Simulation summary

compound; symmetry; system; experimental value; theory; result
L10 CoPt; P4/mmm, tetragonal; spins 120° spiral; CoPt (P4/mmm): net moment 1.2 μB/atom; DFT-PBEsol; magnetic moment 0.00 Bohr magnetons per atom
Mo4SeTe7; Pm, monoclinic; -; -; HSE06@PBE; computed band gap 1.11 eV
Zr2Ta3Cr; R-3m; +1.2% uniaxial strain along [1-100]; -; DFT-PBEsol; "electronic DOS in a window of about ±0.2 eV centered on the Fermi energy 1.513 states/eV per atom; ΔE vs. the undeformed cell 1.041 meV per atom; axial stress under uniaxial loading (tensile positive) 1.708 GPa"
SiC2N4; Pn-3m, cubic; +2.4% biaxial strain in the (111) plane; -; DFT (r2SCAN); V/N 19.9 Å³ per atom